Benchmark for gillespite-type CaCrSi4O10

### Volume
| source | value | notes |
|---|---|---|
| measured | 12.86 Å³/atom | diffraction |
| measured | 12.86 Å³/atom | diffraction |
| r2SCAN+U | 12.93 Å³/atom | calculated |